Simulation summary

Task: estimate the GW (G0W0 from r2SCAN) result for CsYIn₂Br₆ (R3) (keeping the CsLaIn₂Br₆ lattice).
Answer: calculated band gap 5.4 eV

Task: estimate the DFT-HSE06 result for 3R-AgAlO₂ (under +3% shear between [0001] and [112̄0]).
Answer: calculated band gap 2.8 eV
Experiment gives unstrained AgAlO2 (3-layer polytype, R-3m) a band gap of 3.2 eV (powder, diffuse reflectance).

Q: What does DFT-PBEsol give for Be₂Ge₂BiSb₃ (C2)?
A: The calculated band gap is 0.0 eV.

Q: What does LC-ωPBE give for NaScS₂ (P3̄m1)?
A: The calculated band gap is 7.6 eV.

Q: What does DFT-HSE06 give for LiS₈ (C2)?
A: The calculated band gap is 0.0 eV.

Q: What does HISS give for Pt (+3% uniaxial strain parallel to [001])?
A: The calculated band gap is 0.0 eV.
Measurements on unstrained Pt (Fm-3m) find a band gap of 0 eV (a metal, no gap).

Task: estimate the LAK result for BaWSe4 (I41/amd) (+1% biaxial strain in the (001) plane).
Answer: calculated band gap 1.3 eV

Task: estimate the DFT-HSE06 result for Cu₃VS₄ (P4̄3m) (remark: doubtful).
Answer: calculated band gap 0.5 eV
Measurements on it find a band gap of 1.3 eV (infrared absorption edge).

Task: estimate the DFT (LDA) result for Pb₂CGe (P6₃mc).
Answer: calculated band gap 0.0 eV

Task: estimate the r2SCAN+SOC result for Ag2CdZn3AlGaS8 (P1).
Answer: calculated band gap 2.2 eV

Q: What does HSE12 give for CaGe₂Zn₂ (I4/mmm) (keeping the CaCu₂Zn₂ lattice)?
A: The calculated band gap is 0.0 eV.

Q: What does DFT-HSE06 give for Na₂Al₂STeSe₂ (C2)?
A: The calculated band gap is 3.6 eV.

Task: estimate the HISS result for TiMoGe (Pmm2) (keeping the TiNbGe lattice).
Answer: calculated band gap 0.0 eV

Task: estimate the DFT-HSE06 result for RbAg₂AuS₂ (C2/m).
Answer: calculated band gap 2.7 eV

Q: What does DFT-HSE06 give for Ca₂InO₃Cl (P4/nmm)?
A: The calculated band gap is 3.8 eV.

Q: What does HSEsol+SOC give for CsRbO₂Cl (Cm)?
A: The calculated band gap is 0.0 eV.